First-principles data

Ti3NbN4 (titanium niobium nitride) (space group I4/mmm) | DFT-r2SCAN | volume: 9.8 Å³/atom
LiAlSe2 (space group P-4m2) | DFT-HSE06 | calculated band gap: 3.29 eV; vs observed: LiAlSe2 (Pna21): band gap = 3.6 eV (powder, optical band gap)